Simulation summary

- LiAlSi2P4 (space group I-4): derived from HSE06, and from the study of doping limits (r2SCAN+rVV10, against HSE06's band edges) span between the two doping limits 1.06 eV
- Bi2SeS3 (space group Cmc21): vdW-DF-cx energy of formation -0.32 eV/atom
- Mn2WSi (space group Fm-3m), compare: mixture: GGA-PBEsol band gap in PBEsol 0.00 eV
- Cu3Ga4Al7O18 (space group C2/m): r²SCAN density 4.90 g/cm³, energy above competing phases 44 meV/atom, cohesive energy 5.59 eV/atom
- GeI2 (space group P-3m1): r2SCAN+D4 share of the equilibrium shape on its main form of face 43 %, flatness of the equilibrium shape 2.04, elongation of the equilibrium shape 1
- BiNiO(AsO4) (space group P-1), (100) facet: r²SCAN surface energy 0.53 J/m2
- Cd30TiSe32 (space group P-43m): r2SCAN+rVV10 shear modulus 14 GPa, Young's modulus 38 GPa
- BaSr2Ti2O7 (space group I4/mmm): HSE theoretical band gap 3.37 eV
- Zr2ON2 (space group P1), no spin: r²SCAN density 5.76 g/cm³, cohesive energy 7.17 eV/atom
- YGa6 (space group P4/nbm): r²SCAN energy of formation -0.34 eV/atom
- Ra7H12Cl2 (space group P-6): r²SCAN density 5.98 g/cm³, energy above competing phases -5 meV/atom, cohesive energy 2.84 eV/atom
- Ba4Hf2Nb4O13 (001) surface (space group I4/mmm): r²SCAN work function 1.29 eV
- FeZr6Br12 (21-31) surface (space group R-3): r2SCAN+rVV10 surface energy 0.24 J/m2
- CsRbSc2O4 (space group P-6m2): r2SCAN+rVV10 density 5.08 g/cm³, energy above competing phases 43 meV/atom, cohesive energy 5.62 eV/atom
- V3AuC2 (space group C2/m): r²SCAN largest atomic moment 1.05 μB, magnetisation 0.00 T, size of the spin polarisation at Fermi level 0.00 %, lead of parallel spins over the best other order -8 meV per magnetic atom
- Hf3Pt (221) surface (space group Pm-3n): r²SCAN surface energy 1.89 J/m2
- pure-silica chabazite (SiO2) (space group R-3m): r²SCAN volume 22.0 Å³/atom; vs experiment: SiO2 (P3221): volume 12.54 Å³/atom (diffraction)
- MgBe10C4N2 (space group P-4m2): HSE theoretical band gap 2.43 eV
- tetragonal boropollucite CsSi2BO6 (100) surface: r²SCAN surface energy 0.55 J/m2
- Cs4SnSe4 (100) surface (space group P-43n): r2SCAN+rVV10 (remark: perhaps lowered by a distortion) surface energy 0.29 J/m2
- YHfZrO5Cl (space group P21/c): HSE theoretical least direct gap 5.55 eV
- Ca3InTe4 (space group Pm-3m): GGA-PBEsol energy of formation -1.29 eV/atom
- Be4ZrN4 (space group P4/nbm): HSE theoretical band gap 2.59 eV
- Cs2GeSb2 (space group C2/c): r2SCAN+rVV10 theoretical band gap 0.70 eV